WSeTe (space group P3m1, #156) by PBE+D3(BJ) -> a-axis lattice constant 3.381 Å, c-axis length 26.52 Å, volumetric mass density 9.878 g/cm3, average distance from each atom to its closest neighbor 2.615 Å
CdI2-type hafnium(IV) sulfide, +0.8% biaxial strain in the (0001) plane by PBE+D3(BJ) -> a-axis lattice constant 3.627 Å, c-axis length 5.738 Å, volumetric mass density 6.163 g/cm3, average distance from each atom to its closest neighbor 2.542 Å, smallest first-neighbour distance of hafnium 2.542 Å, distance from hafnium to the furthest atom in its first coordination sphere 2.542 Å [measured: unstrained HfS2 (hexagonal, P-3m1): a = 3.64, c = 5.84 Å, density = 6.03 g/cm³ (theoretical density)]
bismuth oxyselenide (space group I4/mmm, #139), +3% uniaxial strain along [001] by GGA-PBEsol -> a-axis lattice constant 3.853 Å, c-axis length 12.51 Å, volumetric mass density 9.457 g/cm3, average distance from each atom to its closest neighbor 2.512 Å, smallest first-neighbour distance of selenium 3.286 Å, distance from selenium to the furthest atom in its first coordination sphere 3.853 Å [measured: unstrained Bi2O2Se (body-centred tetragonal layered, I4/mmm): a = 3.89 Å (X-ray diffraction)]
Mn2Bi2SrO8 (space group R-3, #148) by PBE+U -> a-axis lattice constant 5.080 Å, c-axis length 31.02 Å
kesterite-type copper zinc tin selenide by GGA-PBE -> a-axis lattice constant 5.769 Å, c-axis length 11.53 Å, volumetric mass density 5.426 g/cm3, average distance from each atom to its closest neighbor 2.468 Å, smallest first-neighbour distance of zinc 2.498 Å, distance from zinc to the furthest atom in its first coordination sphere 2.498 Å [measured: a = 5.688, c = 11.347 Å (tetragonal, single crystal, grown by Bridgman method), density = 5.67 g/cm³]
AlScYN3 (space group I4mm, #107) by GGA-PBEsol -> a-axis lattice constant 3.233 Å, c-axis length 13.38 Å, volumetric mass density 4.817 g/cm3, average distance from each atom to its closest neighbor 2.061 Å
NiPt2Fe (space group P4/mmm, #123), at 3 GPa by GGA-PBE -> a-axis lattice constant 3.848 Å, c-axis length 3.663 Å, volumetric mass density 15.45 g/cm3, average distance from each atom to its closest neighbor 2.656 Å, smallest first-neighbour distance of nickel 2.656 Å, distance from nickel to the furthest atom in its first coordination sphere 2.721 Å [measured: NiPt2Fe (ferronickelplatinum, P4/mmm) at ambient pressure: a = 3.871, c = 3.635 Å, density = 15.39 g/cm³]
sodium indate (space group R-3m, #166), +1.6% biaxial strain in the (0001) plane by GGA-PBE -> a-axis lattice constant 3.338 Å, c-axis length 16.46 Å, volumetric mass density 5.325 g/cm3, average distance from each atom to its closest neighbor 2.312 Å, smallest first-neighbour distance of oxygen 2.252 Å, distance from oxygen to the furthest atom in its first coordination sphere 2.491 Å [measured: unstrained NaInO2 (rhombohedral delafossite, R-3m): a = 3.235 Å (hexagonal setting)]
SnSiO4 (space group C2, #5) by GGA-PBE -> a-axis lattice constant 5.319 Å, cell parameter along the b axis 9.429 Å, c-axis length 9.002 Å, volumetric mass density 3.101 g/cm3, average distance from each atom to its closest neighbor 1.708 Å, lattice parameter β (conventional cell) 90.89 deg
VGd2B2 (space group Pnma, #62) by PBE+U -> a-axis lattice constant 6.783 Å, cell parameter along the b axis 5.283 Å, c-axis length 10.66 Å
SnGeO2 (space group P4/nmm) by rev-vdW-DF2 -> a-axis lattice constant 3.730 Å, c-axis length 9.223 Å, volumetric mass density 5.782 g/cm3, average distance from each atom to its closest neighbor 2.165 Å
TaBiBa2O6 (space group P4/mmm, #123), at 2.5 GPa by r²SCAN -> a-axis lattice constant 4.266 Å, c-axis length 8.571 Å, volumetric mass density 8.099 g/cm3, average distance from each atom to its closest neighbor 2.243 Å, smallest first-neighbour distance of bismuth 2.133 Å, distance from bismuth to the furthest atom in its first coordination sphere 2.366 Å
Al2PSb (space group R3m) by GGA-PBE -> a-axis lattice constant 4.140 Å, c-axis length 20.40 Å, volumetric mass density 3.400 g/cm3, average distance from each atom to its closest neighbor 2.468 Å, smallest first-neighbour distance of antimony 2.608 Å, distance from antimony to the furthest atom in its first coordination sphere 2.679 Å
CuW (space group R-3m, #166) by GGA-PBEsol -> a-axis lattice constant 2.678 Å, c-axis length 13.46 Å, volumetric mass density 14.74 g/cm3, average distance from each atom to its closest neighbor 2.678 Å, smallest first-neighbour distance of copper 2.678 Å, distance from copper to the furthest atom in its first coordination sphere 2.725 Å
GaInN2 (space group P3m1, #156), -1.5% uniaxial strain along [1-100] by GGA-PBE -> a-axis lattice constant 3.365 Å, c-axis length 5.577 Å, volumetric mass density 6.391 g/cm3, average distance from each atom to its closest neighbor 2.011 Å, smallest first-neighbour distance of nitrogen 1.944 Å, distance from nitrogen to the furthest atom in its first coordination sphere 2.196 Å
FeTe (space group Cmme), +2.4% biaxial strain in the (001) plane by rev-vdW-DF2 -> a-axis lattice constant 5.310 Å, cell parameter along the b axis 5.492 Å, c-axis length 6.171 Å, volumetric mass density 6.771 g/cm3, average distance from each atom to its closest neighbor 2.539 Å, smallest first-neighbour distance of tellurium 2.539 Å [measured: unstrained FeTe (P4/nmm): density = 6.8 g/cm³]
NiCoSi4 (space group C2/m, #12) by GGA-PBE -> a-axis lattice constant 12.62 Å, cell parameter along the b axis 3.803 Å, c-axis length 6.596 Å, volumetric mass density 4.902 g/cm3, average distance from each atom to its closest neighbor 2.313 Å, lattice parameter β (conventional cell) 100.1 deg
SnSi5Ge6 (space group Pmm2) by GGA-PBEsol -> a-axis lattice constant 3.976 Å, cell parameter along the b axis 11.95 Å, c-axis length 5.627 Å, volumetric mass density 4.316 g/cm3, average distance from each atom to its closest neighbor 2.413 Å
Mn3S4 (space group Fd-3m, #227) by GGA-PBE -> a-axis lattice constant 9.973 Å, volumetric mass density 3.925 g/cm3, average distance from each atom to its closest neighbor 2.337 Å, smallest first-neighbour distance of sulfur 2.307 Å, distance from sulfur to the furthest atom in its first coordination sphere 2.411 Å
W2GaCuO8 (space group C2/c, #15) by r²SCAN -> a-axis lattice constant 9.225 Å, cell parameter along the b axis 11.37 Å, c-axis length 4.935 Å, volumetric mass density 8.071 g/cm3, average distance from each atom to its closest neighbor 1.884 Å, lattice parameter β (conventional cell) 90.67 deg
Zr2Hf5N7 (space group C2/m, #12) by GGA-PBE -> a-axis lattice constant 14.05 Å, cell parameter along the b axis 3.222 Å, c-axis length 7.898 Å, volumetric mass density 11.74 g/cm3, average distance from each atom to its closest neighbor 2.264 Å, lattice parameter β (conventional cell) 111.9 deg
V4Ni3SrO12 (space group P-1, #2) by PBE+U -> a-axis lattice constant 6.463 Å, cell parameter along the b axis 6.465 Å, c-axis length 6.472 Å
Ga5InN6 (space group R3, #146) by GGA-PBE -> a-axis lattice constant 5.682 Å, c-axis length 15.99 Å, volumetric mass density 6.100 g/cm3, average distance from each atom to its closest neighbor 1.984 Å, smallest first-neighbour distance of indium 2.144 Å, distance from indium to the furthest atom in its first coordination sphere 2.147 Å
Li2MnF6 (space group P-31c), no spin by GGA-PBE -> a-axis lattice constant 4.979 Å, c-axis length 8.949 Å, volumetric mass density 3.160 g/cm3, average distance from each atom to its closest neighbor 1.884 Å
Co4GeSi3 (space group R3, #146) by GGA-PBE -> a-axis lattice constant 6.336 Å, c-axis length 7.818 Å, volumetric mass density 7.197 g/cm3, average distance from each atom to its closest neighbor 2.338 Å, smallest first-neighbour distance of cobalt 2.326 Å, distance from cobalt to the furthest atom in its first coordination sphere 2.798 Å
InSc2YN4 (space group Pmm2, #25) by GGA-PBE -> a-axis lattice constant 3.304 Å, cell parameter along the b axis 4.677 Å, c-axis length 6.596 Å, volumetric mass density 5.695 g/cm3, average distance from each atom to its closest neighbor 2.284 Å
SnGe5Si2 (space group P3m1) by r²SCAN -> a-axis lattice constant 4.036 Å, c-axis length 13.31 Å, volumetric mass density 4.757 g/cm3, average distance from each atom to its closest neighbor 2.451 Å, smallest first-neighbour distance of tin 2.551 Å, distance from tin to the furthest atom in its first coordination sphere 2.634 Å
HgIn (space group R-3m), -0.75% biaxial strain in the (0001) plane by GGA-PBE -> a-axis lattice constant 3.655 Å, c-axis length 14.07 Å, volumetric mass density 9.649 g/cm3, average distance from each atom to its closest neighbor 3.155 Å, smallest first-neighbour distance of indium 3.155 Å, distance from indium to the furthest atom in its first coordination sphere 3.155 Å [measured: unstrained HgIn (R-3m): a = 3.576, c = 13.068 Å (diffraction)]
TaZrCSi (space group R3m, #160), at 3 GPa by GGA-PBE -> a-axis lattice constant 3.207 Å, c-axis length 20.03 Å, volumetric mass density 8.720 g/cm3, average distance from each atom to its closest neighbor 2.346 Å, smallest first-neighbour distance of carbon 2.188 Å, distance from carbon to the furthest atom in its first coordination sphere 2.283 Å
La4TeS3O4 (space group Cm, #8), +0.5% biaxial strain in the (100) plane by GGA-PBE -> a-axis lattice constant 6.014 Å, cell parameter along the b axis 13.66 Å, c-axis length 6.091 Å, volumetric mass density 5.598 g/cm3, average distance from each atom to its closest neighbor 2.357 Å, smallest first-neighbour distance of sulfur 2.143 Å
zirconium(IV) oxide (space group P4_2/nmc, #137), at 3 GPa by GGA-PBEsol -> a-axis lattice constant 3.572 Å, c-axis length 5.138 Å, volumetric mass density 6.241 g/cm3, average distance from each atom to its closest neighbor 2.076 Å, smallest first-neighbour distance of oxygen 2.076 Å, distance from oxygen to the furthest atom in its first coordination sphere 2.076 Å [measured: ZrO2 (tetragonal, P42/nmc) at ambient pressure: a = 5.11 Å (face-centred fluorite-type cell), density = 6.1 g/cm³ (theoretical density)]
Cd4Ag5Mg (space group P4/mmm, #123), -1% biaxial strain in the (110) plane by r²SCAN -> a-axis lattice constant 3.389 Å, c-axis length 15.99 Å, volumetric mass density 9.165 g/cm3, average distance from each atom to its closest neighbor 2.857 Å, smallest first-neighbour distance of cadmium 2.867 Å, distance from cadmium to the furthest atom in its first coordination sphere 3.389 Å